Simulation summary

At the PBE+D3(BJ) level, trigonal Sn3S5Se in P3m1 (ε_[0001] = -3%, uniaxial) shows a V/N of 22.4 Å³/atom. According to DFT (PBEsol), rhombohedral ordered Mg0.5Zn0.5O in R-3m (ε_[1-100] = -1.6%, uniaxial) has a V/N of 9.5 Å³/atom. At the MACE-MPA-0 (machine-learned potential) level, Hf4AgCu in C2/m (-1% uniaxial strain along [001]) shows a V/N of 19.6 Å³/atom. According to r2SCAN meta-GGA, rhombohedral LaAlO3 in R-3c has a V/N of 10.9 Å³/atom. In experiments on it, the volume is 11.05 Å³/atom (diffraction). At the DFT (PBEsol) level, β-tridymite SiO2 in P6_3/mmc shows a V/N of 17.1 Å³/atom. Measurements on SiO2 (P63/mmc) find a volume of 15.23 Å³/atom (diffraction). According to optB88-vdW, hexagonal TaN in P6_3/mmc (-3% (0001) biaxial strain) has a V/N of 10.3 Å³/atom. Experimentally, unstrained TaN (P63/mmc) has a volume of 9.89 Å³/atom (diffraction). At the CHGNet 0.3.0 (machine-learned potential) level, tetragonal TiVCN in P4/mmm (ε_[001] = +3%, uniaxial) shows a V/N of 9.6 Å³/atom. At the DFT (PBEsol) level, orthorhombic SmLaRh2Cu2 in Imm2 shows a V/N of 17.3 Å³/atom. According to MACE-MPA-0+D3(BJ) (machine-learned potential), monoclinic ordered InSe0.5S0.5 in Cm has a V/N of 24.9 Å³/atom. According to optB88-vdW, AlNbO4 in P-4m2 has a V/N of 10.0 Å³/atom. According to PBEsol+D3(BJ), tetragonal BaZnPF in P4/nmm has a V/N of 19.1 Å³/atom. As measured, it has a volume of 20.42 Å³/atom (293 K, diffraction). At the PET-OMat-S (machine-learned potential) level, rhombohedral ordered Ga1.5Al0.5O3 in R3 (+3% (0001) biaxial strain) shows a V/N of 10.1 Å³/atom.